crystal & symmetry & system & lab value & functional & mean atomic volume [Å^3/atom] \\
\hline
Mg5Zn3SSe7 & R3m & - & - & PET-OMat-S (machine-learned potential) & 25.2 \\
α-ZrSi & Pnma & +1.5% biaxial strain in the (001) plane & unstrained ZrSi (Pnma): volume 17.41 Å³/atom (diffraction) & PET-OMat-S (machine-learned potential) & 18.1 \\
SnSi$_{11}$ & P3m1 & - & - & r2SCAN & 21.2 \\
HfRhGe & P$\bar{6}$2m & -3% biaxial strain in the (0001) plane & - & r2SCAN & 15.8 \\
BeCd$_{2}$Te$_{3}$ & P3m1 & - & - & PBEsol & 30.1 \\
L12 Mg$_{3}$In & Pm$\bar{3}$m & - & - & PBEsol & 22.1 \\
lithium orthotantalate & Pmn2$_{1}$ & +0.5% uniaxial strain along [001] & unstrained Li3TaO4 (C2/c): volume 9.43 Å³/atom (293 K, diffraction) & PET-OMat-S (machine-learned potential) & 11.7 \\
cubic tungsten trioxide & - & -0.75% biaxial strain in the (110) plane & unstrained WO3 (P21/c): volume 13.22 Å³/atom (diffraction) & PBEsol & 13.6 \\
AlBNSb & Cm & -1.5% uniaxial strain along [010] & - & SevenNet-0 (machine-learned potential) & 16.2 \\
CdSnO3 & R32 & +0.75% uniaxial strain along [1-100] & - & PET-MAD-S 1.6+D3(BJ) (machine-learned potential) & 12.8 \\
Zn4S3Se & Pm & - & - & r2SCAN & 20.3 \\
GaIn2N3 & P3m1 & - & - & PBEsol & 14.1 \\
Pd2GeSi & Pmn21 & +0.75% biaxial strain in the (001) plane & - & PBE & 16.1 \\
Ca$_{3}$BaO & Pm$\bar{3}$m & - & - & revPBE+D3(BJ) & 29.3 \\
Fe2Co3Ni3 & P4mm & - & - & PBEsol & 10.6 \\
In$_{2}$AsSb & R3m & -1% uniaxial strain along [1-100] & - & PBE & 33.2 \\